First-principles data

Calculations on Au₄BaK (space group P6/mmm) with phonons alone in r2SCAN, at 300 K yield a mean free path of conduction electrons at 300 K with the r2SCAN meta-GGA of 13.7 nm.
With r2SCAN, we obtain for Li4Cu2AlSn (space group P-4m2) a second-highest principal plasma energy divided by the highest of 1.
Calculations on Ga₄Se₃S (space group R3m) with r2SCAN+rVV10 yield a ρ_calc of 4.77 g cm⁻³, a decomposition energy ΔE_d (compound minus competing phases) of 13 meV atom⁻¹ and a cohesive energy of 3.60 eV per atom.
With r2SCAN+rVV10, we obtain for PdSeS (space group P2₁2₁2₁) (remark: without LO-TO splitting) a highest optical phonon frequency at Γ of 382 1/cm.
With r2SCAN, we obtain for VZnLiO₄ (space group Pc) a cell volume per atom of 13 Å³ per atom.
Calculations on Tl₃AsSe₃ (space group R3m) with r2SCAN with spin-orbit coupling yield a fraction of the CBM spin texture along a single axis (r2SCAN) of 50 %, a CB-edge spin splitting Δ_c from r2SCAN of 6 meV, a single-axis spin fraction at the valence band edge in r²SCAN of 50 %, a VB-edge spin splitting Δ_v from r2SCAN of 31 meV and a Rashba coupling strength α_R at the bottom of the conduction band in r2SCAN of 0.27 eV Å.
Calculations on perovskite TiMnO₃ with r2SCAN yield a cell volume per atom of 10 Å³ per atom. Measurements on TiMnO3 (R-3) find a volume of 10.89 Å³/atom (diffraction).
With r2SCAN, we obtain for Al₂YLi (space group Fm3̄m) a net magnetic moment μ of 0.0 μB/atom.
With r2SCAN+rVV10, we obtain for TlKO (space group F4̄3m) a ρ_calc of 6.10 g cm⁻³ and a cohesive energy of 3.04 eV per atom.
With r2SCAN, we obtain for TiCeBa₂O₆ (space group C2/m) (remark: without LO-TO splitting) a highest optical phonon frequency at Γ of 754 1/cm.
With r2SCAN, we obtain for GaInAg₂S₄ (space group I4̄) a net magnetic moment μ of 0.0 μB/atom.
Calculations on IrAsS (space group Pmn2₁) with r2SCAN yield a cell volume per atom of 17 Å³ per atom.